DFT results

compound & space group & system & method & mean atomic volume [A^3/atom] & observed \\
\hline
HfMgPtZn & F-43m & +1.5% (001) biaxial strain & HSE06 & 17.2 & - \\
CdF6Pd & R-3 & - & optB88-vdW & 13.4 & volume 13.40 Å³/atom (diffraction) \\
BaIn5 & P6/mmm & - & PET-OMat-S (machine-learned potential) & 30.9 & - \\
Ba2BiGaO6 & Fm-3m & - & r2SCAN & 14.0 & - \\
AlAs2Ga2InN2 & Pm & - & PBEsol & 17.2 & - \\
As3Ga4N & Cm & - & GFN1-xTB (tight binding) & 20.8 & - \\
MgO2Sr & P4/nmm & - & optB88-vdW & 13.8 & - \\
As2B4PSb & R3m & +0.5% (11-20) biaxial strain & r2SCAN & 14.4 & - \\